We ran EAM (force field) on Pd₇Au₂ [P3̄1m, No. 162] (remark: without LO-TO splitting) and found that its highest zone-center phonon is 178 cm-1.

When MnAu₆Ag₂ [C2/m, No. 12] (+2.4% biaxial strain parallel to (100)) is calculated with MGGAC, the density of states within about 0.2 eV of the Fermi level is 0.285 states/eV per atom, the spin polarisation near the Fermi level is -0.36 % and the largest spin moment on one atom is 4.310 μB.

When pseudobrookite-type Al₂TiO₅ (-1.2% biaxial strain parallel to (001)) is calculated with DFT-PBEsol, the hole mass (harmonic mean over directions) is 1.085 m_e, the energy relative to the unstrained cell is 3.851 meV/atom and the mean in-plane stress, positive in tension is -4.817 GPa.

When InSb [P42/mnm] is calculated with DFT-HSE06, the formation energy is -0.2 eV/atom. Measurements on InSb (cubic, F-43m) find a formation enthalpy of -30.5 kJ/mol (298 K).

When Mo₂RhPt [Cmmm, No. 65] is calculated with WC, the density of states within about 0.2 eV of the Fermi level is 0.748 states/eV per atom and the mean Fermi velocity is 4.573 10⁵ m/s.

We ran rigid-ion Morse (force field) on Mg₇MnO₈ [P4/mmm, No. 123] (+1% axial strain in the [110] direction) and found that its volume is 10 Å³/atom.

We ran MS0 on monoclinic Cu₂GeS₃ (remark: doubtful: it includes the strain energy of another functional's geometry) and found that its energy relative to the Imm2 order is -1.716 meV/atom.

We ran EAM (force field) on TiAl₃Cu₁₂ [Fmm2, No. 42] (-0.5% axial strain in the [100] direction) (remark: doubtful: it relaxed to a cell whose proportions differ from the given one's by over 8%) and found that its volume is 13 Å³/atom.

We ran PET-OMat-S (machine-learned potential) on Co₂Pt₂Cu₃ [I4mm, No. 107] and found that its volume is 13 Å³/atom.

We ran TM on Zn₃BeN₂O [P4/mmm, No. 123] (remark: doubtful: the cell isn't fully relaxed) and found that its formation energy is -0.4 eV/atom.

We ran r2SCAN+rVV10 on Ca₂MgAg₄In₃ [P4̄m2, No. 115] and found that its formation energy is -0.3 eV/atom.

When KLaTi₂O₆ [Fm3̄m, No. 225] is calculated with DFT-PBEsol, the density is 5.229 g/cm³, the mean distance to the nearest neighbour is 2.104 Å, the lattice constant a is 7.773 Å and the shortest distance from Ti to another atom is 1.943 Å.

When Ti₅Ag₃Ga₂ [P3m1, No. 156] is calculated with DFT-r2SCAN, the density is 6.897 g/cm³, the mean distance to the nearest neighbour is 2.813 Å, the lattice constant a is 2.918 Å, the lattice constant c is 22.94 Å and the mean distance from the Ag site to its 12 nearest neighbours is 2.900 Å.

We ran DFT (LDA) on Pd7Pb [Fm-3m] and found that its lowest optical phonon at the zone centre (negative if imaginary) is 80.63 cm⁻¹.

We ran r2SCAN+SOC on Ta₆IrRh [Pm3̄, No. 200] (fixed Mo₆IrRh cell) and found that its density of states within about 0.2 eV of the Fermi level is 0.439 states/eV per atom.

When LaVRhSn₄ [Pnma, No. 62] is calculated with DFT-PBE, the volume is 23 Å³/atom.

When ZnAlSbSe [R3m, No. 160] is calculated with DFT-r2SCAN, the elastic Debye temperature is 285.0 K.

We ran PET-OMAD-S+D3(BJ) (machine-learned potential) on TiZr2S5Se [Cm] (-2.25% biaxial strain in the (001) plane, other dimensions held) and found that its energy relative to the unstrained cell is 7.850 meV/atom and its mean in-plane stress, positive in tension is -3.033 GPa.

We ran vdW-DF on CsMg2Hg2As3 [Pmmm] (remark: doubtful: it includes the strain energy of another functional's geometry) and found that its formation energy is -0.5 eV/atom.

When purple gold (AuAl₂) is calculated with AM05, the density of states within about 0.2 eV of the Fermi level is 0.301 states/eV per atom and the mean Fermi velocity is 11.05 10⁵ m/s.

When CrRu2MgZn [Pmmn] is calculated with DFT-PBEsol, the volume is 14 Å³/atom.

We ran CHGNet 0.3.0 (machine-learned potential) on B2 LuZn [Pm3̄m, No. 221] (-2.4% biaxial strain parallel to (001)) and found that its volume is 21 Å³/atom. In experiments on unstrained LuZn (Pm-3m), the volume is 21.27 Å³/atom (diffraction).

We ran DFT-r2SCAN on CdHg3S4 [R3m] (-1.2% uniaxial strain along [11-20]) and found that its energy relative to the unstrained cell is 0.527 meV/atom and its uniaxial stress, positive in tension is -0.517 GPa.

When CaVIrGe₂ [I4̄m2, No. 119] is calculated with DFT-r2SCAN (remark: doubtful), the volume is 18 Å³/atom.

When TiW₂Al₆ [C222, No. 21] (under 6 GPa) is calculated with PET-OMAD-S (machine-learned potential), the volume is 15 Å³/atom.

When wurtzite CdSe (+2.4% axial strain in the [11̄00] direction) is calculated with DFT-r2SCAN, the calculated smallest direct gap is 1.042 eV. In the lab, unstrained CdSe (P63mc) shows a band gap of 1.7 eV (300 K).

We ran r2SCAN+D3(BJ) on C20H16Br4InS8Se8 [P-1] (at 1 GPa) and found that its lattice constant a is 6.492 Å, its lattice constant b is 7.938 Å, its lattice constant c is 33.19 Å, its density is 3.075 g/cm³, its mean distance to the nearest neighbour is 1.472 Å and its shortest distance from In to its first shell of neighbours is 2.495 Å. As measured, C20H16Br4InS8Se8 (P-1) has a = 6.726, b = 8.362, c = 33.554 Å (293.1 K, X-ray diffraction, on the paper's own axes).

When KAt [Fm3̄m, No. 225] is calculated with DFT-HSE06, the volume is 49 Å³/atom.

When hcp Ar is calculated with HSE06+BSE, the binding energy of the lowest direct exciton is 2.438 eV, the energy of the lowest bright exciton is 7.762 eV and the refractive index at 589 nm with excitons is 1.384. In experiments on Ar (solid, Fm-3m), the exciton binding energy is 2.1 eV (Frenkel exciton, gap minus lowest exciton energy) and the refractive index is 1.29 (20 K).

We ran SevenNet-l3i5 (machine-learned potential) on BaPbCu₂Se₂F₂ [P4mm, No. 99] and found that its formation energy is -1.5 eV/atom.

We ran PET-OMat-S (machine-learned potential) on Sc₆In₂N [Fm3̄m, No. 225] (+1.5% biaxial strain parallel to (111)) and found that its volume is 21 Å³/atom.

When Ti2NbWCo4Al4 [Cm] is calculated with DFT-r2SCAN, the density is 7.337 g/cm³, the mean distance to the nearest neighbour is 2.478 Å, the lattice constant a is 5.810 Å, the lattice constant b is 8.515 Å, the lattice constant c is 6.712 Å and the β of the conventional cell is 102.5 °.